Simulation summary

* LiBaCuSiTe4 in I-4, tetragonal, (110) facet: r²SCAN surface energy γ 0.4 J m⁻²
* rock-salt LiBr in Fm-3m, cubic: r²SCAN+rVV10 V/N 20 Å^3/atom; vs experiment: volume = 20.81 Å³/atom (diffraction)
* Co2TlAs2 in I4/mmm, tetragonal: GGA-PBEsol V/N 18 Å^3/atom
* FeNi5Ge3 in P6_3/mcm, hexagonal: r²SCAN modulus of rigidity 43 GPa, elastic modulus (E) 119 GPa
* NiP in Pbca, orthorhombic, (100) facet, slab: large: the study of adsorption in BEEF-vdW (on RPBE's structures) Bayesian error estimate σ for the adsorption energy of hydrogen (BEEF-vdW) 0.07 eV, Bayesian error estimate σ for the adsorption energy of sulfur (BEEF-vdW) 0.38 eV, BEEF-vdW error estimate for the adsorption energy of hydrogen relative to that of sulfur 0.35 eV
* PtCO3 in P2_1/m, monoclinic: r²SCAN+rVV10 for the defects, against the other code's G0W0 band edges p-type limit of EF − EV(G0W0) -0.93 eV, n-type dopability limit EC − EF (EC from one-shot GW) 0.91 eV
* ordered Cs0.5Rb0.5CdBr0.5Cl2.5 in Pmc2_1, orthorhombic, (210) facet: r²SCAN+rVV10 surface energy γ 0.3 J m⁻²
* PbBi2O4 in P1, triclinic: HSE calculated Eg 2.5 eV
* Na2Ba3O4 in R-3m, rhombohedral, (0001) facet: r²SCAN+rVV10 (remark: about 0.6 eV more on a face of like energy) ionization potential (semilocal DFT) 2.70 eV, semilocal electron affinity χ = E_vac − EC -0.12 eV
* GdLuGaAlO6 in P2_1, monoclinic: HSE εs 18
* CuSbF6 in Ia-3, cubic: r²SCAN total magnetic moment per atom 0.0 μB/atom
* Hf2Ti in P-6m2: r²SCAN formation energy from the elements 0.0 eV per atom
* Re3CoSi4 in R3, rhombohedral, (21-31) facet, spin polarisation off: r²SCAN surface energy γ 2.4 J m⁻²
* CuScTi11O24 in P2_1/m, monoclinic: r²SCAN+U total magnetic moment per atom 0.0 μB/atom
* Zr2CO in Fd-3m, cubic: r²SCAN incompressibility 212 GPa
* Ni5Ta3O12 in R-3, rhombohedral: r²SCAN (remark: the magnetic order is undecided) total magnetic moment per atom 0.5 μB/atom
* RuIr in P4/nmm, tetragonal: r²SCAN formation energy from the elements 0.0 eV per atom
* MgIr in Pm-3m, cubic: r²SCAN+rVV10 density ρ 12.31 g/cm^3, energy relative to competing phases 98 meV atom⁻¹, E_coh 4.96 eV per atom, density of states at the Fermi energy 0.75 per eV per atom
* NbPd17Au7Zn11Al12 in P3m1: r²SCAN maximum local magnetic moment 0.71 Bohr magnetons, saturation magnetic polarisation Js 0.00 T, abs((N_↑ − N_↓)/(N_↑ + N_↓)) at EF 0.00 %, FM stabilisation energy against the most favourable competing order -11 meV per magnetic atom
* NaTa10Nb4W7Bi2 in P4/mmm, tetragonal: r²SCAN total magnetic moment per atom 0.0 μB/atom
* Ta7BS2 in I4/mmm, tetragonal: r²SCAN+rVV10 incompressibility 114 GPa
* NdTbGaAlO6 in P2_1, monoclinic: HSE formation energy from the elements -3.1 eV per atom
* TcSn16Ge8Si7 in P-4: r²SCAN incompressibility 59 GPa
* CdSe3I2 in P-3, trigonal: r²SCAN density ρ 4.57 g/cm^3, energy relative to competing phases 32 meV atom⁻¹, E_coh 2.19 eV per atom
* Ba3NiScSiO4 in P4/nmm, tetragonal: r²SCAN+rVV10 formation energy from the elements -2.6 eV per atom
* ordered Na0.75Li0.25CO2 in P1, triclinic, (100) facet: r²SCAN surface energy γ 0.3 J m⁻²
* Ti3C2O in P6_3/mmc, hexagonal: r²SCAN density ρ 5.01 g/cm^3, E_coh 6.98 eV per atom, density of states at the Fermi energy 0.287 per eV per atom
* CaPbMg14Te16 in P-4m2, tetragonal, hydrogen at an interstitial site: r²SCAN, against HSE06's band edges defect formation energy of interstitial hydrogen in the +1 charge state for EF at the top of the valence band 1.44 eV
* NiGa2S4 in P-3m1, trigonal: r²SCAN+rVV10 incompressibility 46 GPa
* Al3SbTe6 in P-31c, (20-21) surface: r²SCAN+rVV10 surface energy γ 0.3 J m⁻²
* Sr5TaSbN4 in P4/nmm, tetragonal: r²SCAN+rVV10 formation energy from the elements -1.0 eV per atom
* Li2MgSnSe4 in I-4, (112) surface: r²SCAN+rVV10 surface energy γ 0.7 J m⁻²